Simulation summary

Crystal  Space group  System  observed  Method  Remark  Result
orthorhombic YFeO3  Pnma  -  -  r²SCAN+D4, with HSE06's ε∞  -  total (electronic + ionic) dielectric constant 28.5
chalcopyrite zinc germanium arsenide  -  -  -  rev-vdW-DF2  -  C$_{33}$ 95.2 GPa; C$_{44}$ 49.3 GPa; C$_{66}$ 48.4 GPa
TiOBr  Pmmn  on the r2SCAN+U+rVV10 structure  optical gap = 2.0 eV (roughly, between 4 and 300 K, by optical transmittance, on a single crystal)  r²SCAN0  -  computed minimum direct band gap 3.58 eV
α-lithium orthoborate  -  -  -  BLYP  -  high-frequency relative permittivity 2.57
CsCl-type CdTm  -  -  -  B3LYP  -  C$_{33}$ 81.0 GPa; C$_{44}$ 45.8 GPa; C$_{66}$ 45.8 GPa
rock salt sodium bromide  -  -  zone-centre TO phonon = 135 cm⁻¹ (far-infrared spectroscopy)  PET-MAD, harmonic, on a structure that the potential relaxed and DFT didn't  -  transverse optical phonon frequency at the Γ point 139 1/cm
A15 AuNb$_3$  -  -  volume = 17.73 Å³/atom (diffraction)  revTPSS  -  mean atomic volume 17.5 Å³ per atom
molybdenum oxydichloride  C2/m  -  -  B3LYP  it relaxed far from the starting structure; in its own antiferromagnetic order  net spin moment 0.00 μ_B/atom